DFT results

Task: estimate the PBEsol result for tetragonal Al2AsN (#115).
Answer: calculated density 3.804 g/cc, avg. NN distance rNN 2.082 angstrom, mean bond length at the As site for 4-fold coordination 2.383 angstrom and mean bond length at the N site for 4-fold coordination 1.981 angstrom

Task: estimate the r2SCAN result for tetragonal ZnBeS2 (#115).
Answer: calculated density 3.404 g/cc, avg. NN distance rNN 2.184 angstrom, cell length a 3.610 angstrom, c-axis length 5.185 angstrom and mean Be-site bond distance (CN = 4) 2.143 angstrom

Q: What does r2SCAN give for orthorhombic NbWCSi (#25)?
A: The volume per atom is 13.6 Å3/atom.

Q: What does PBEsol give for Ti2Ag (I4/mmm) (-1.5% biaxial strain in the (001) plane)?
A: The density of states within about 0.2 eV of the Fermi energy is 0.795 states/eV per atom, the Fermi-surface average of vF is 3.142 10⁵ m/s, the direction-averaged ωp is 4.148 eV, the bare in-plane plasma frequency ωp,ab is 3.940 eV, the ωp ∥ c is 4.537 eV and the mean ρ0 × λ over crystal directions is 11.79 10⁻¹⁶ Ω m².

Q: What does PBEsol give for cubic NiHfSi (#216)?
A: The ΔEf is -0.86 eV/atom.

Q: What does PBEsol give for γ-MoC (#187) (at 5 gigapascals)?
A: The volumetric strain is -1.301 %.

Task: estimate the PBE result for rhombohedral ordered Na0.5Li0.5NO3 (#148).
Answer: aggregate shear-wave velocity VS 2.757 km s⁻¹ and Debye temperature ΘD from the average sound velocity 404.3 K

Q: What does LDA give for cubic Al3Cu (#221)?
A: The volume per atom is 14.4 Å3/atom.

Task: estimate the PBEsol result for PtSnO2 (R-3m).
Answer: volume per atom 14.5 Å3/atom

Task: estimate the LDA result for cubic ordered Rb0.75Li0.25I (#221) (remark: doubtful: it includes the strain energy of another functional's geometry).
Answer: formation energy referenced to the Fm-3m phases of RbI and LiI 96.25 meV per atom

Task: estimate the LDA result for cubic Al4PtNi3 (#229).
Answer: density of states within about 0.4 eV of the Fermi energy 0.406 states/eV per atom and formation energy referenced to the Pm-3m phases of NiAl and PtAl 23.81 meV per atom

Task: estimate the Stillinger-Weber (force field) result for CdTe (biaxial ε∥ = +0.5%, (001) plane).
Answer: volume per atom 34.6 Å3/atom
Experiment gives unstrained CdTe (F-43m) a volume of 34.01 Å³/atom (diffraction).

Q: What does PBEsol give for ZnO?
A: The volume per atom is 11.8 Å3/atom.
Measurements on ZnO (P63mc) find a volume of 11.80 Å³/atom (diffraction).

Task: estimate the PBEsol result for fluorite-type LuH2 (#225) (biaxial ε∥ = +0.75%, (001) plane).
Answer: resistivity ρ at 300 K 12.0 μΩ cm
As measured, unstrained LuH2 (cubic fluorite, Fm-3m) has a resistivity of 9.3 μΩ cm (295 K, four-probe resistivity).

Task: estimate the PBE result for rocksalt NaF (#225) (at 1.5 gigapascals).
Answer: electron effective mass m* 0.56 mₑ

Task: estimate the PBEsol result for δ-WC (biaxial ε∥ = +2%, (0001) plane).
Answer: in-plane ρ0 × λ (⊥ c) 20.70 10⁻¹⁶ Ω m², ρλ along the c-axis 32.11 10⁻¹⁶ Ω m², energy difference ΔE with respect to the unstrained lattice 22.58 meV per atom and average of the two in-plane principal stresses (tension taken as positive) 16.72 GPa